According to DFT (PBEsol), La7In [Fm-3m] has a lattice constant a of 10.04 Å, a density of 7.135 g/cm³, a mean distance to the nearest neighbour of 3.550 Å, a shortest distance from La to its first shell of neighbours of 3.550 Å and a longest distance from La to its first shell of neighbours of 3.550 Å. At the HSE06+D3 level, orthorhombic SiS2 (uniaxially strained by -1.5% along [100]) shows a lattice constant a of 5.481 Å, a lattice constant b of 10.25 Å, a lattice constant c of 5.533 Å, a density of 1.970 g/cm³, a mean distance to the nearest neighbour of 2.125 Å and a shortest distance from Si to its first shell of neighbours of 2.125 Å. In the lab, SiS2 (Ibam) shows a = 5.564 Å (structure determination, on the paper's own axes). In the lab, unstrained SiS2 (orthorhombic, Ibam) shows a density of 2.04 g/cm³. According to DFT (r2SCAN), Ba2CN2Br2 [C2/m] (-1% biaxial strain parallel to (001)) has a lattice constant a of 10.27 Å, a lattice constant b of 4.635 Å, a lattice constant c of 7.910 Å, a density of 4.213 g/cm³, a mean distance to the nearest neighbour of 2.258 Å and a shortest distance from Br to its first shell of neighbours of 3.253 Å. According to DFT (r2SCAN), ordered ZnS0.6Se0.4 [R3m] has a lattice constant a of 3.886 Å, a lattice constant c of 47.73 Å, a density of 4.636 g/cm³ and a mean distance to the nearest neighbour of 2.362 Å. According to DFT (r2SCAN), LaScIn2O6 [R-3] (uniaxially strained by +0.8% along [11-20]) has a lattice constant a of 5.529 Å, a lattice constant c of 17.13 Å, a density of 5.568 g/cm³, a mean distance to the nearest neighbour of 2.152 Å, a shortest distance from In to its first shell of neighbours of 2.114 Å and a longest distance from In to its first shell of neighbours of 2.313 Å. According to DFT (r2SCAN), NiAs-type TiS (uniaxially strained by -1.2% along [1-100]) has a lattice constant a of 3.242 Å, a lattice constant c of 6.430 Å, a density of 4.497 g/cm³, a mean distance to the nearest neighbour of 2.468 Å, a shortest distance from S to its first shell of neighbours of 2.468 Å and a longest distance from S to its first shell of neighbours of 2.476 Å. Experiment gives unstrained TiS (hP4, P63/mmc) a = 3.3 Å. Experiment gives unstrained TiS (hexagonal, P63/mmc) a density of 4.46 g/cm³ (theoretical density). According to hybrid DFT (HSE06), RbLiGa2S4 [I-4] has a lattice constant a of 6.491 Å, a lattice constant c of 9.126 Å, a density of 3.110 g/cm³, a mean distance to the nearest neighbour of 2.441 Å and a longest distance from Ga to its first shell of neighbours of 2.317 Å. According to DFT (PBEsol), MgCdSSe [P3m1] (pressure: 1.5 GPa) has a lattice constant a of 4.137 Å, a lattice constant c of 6.678 Å, a density of 4.156 g/cm³, a mean distance to the nearest neighbour of 2.475 Å, a shortest distance from S to its first shell of neighbours of 2.425 Å and a longest distance from S to its first shell of neighbours of 2.520 Å.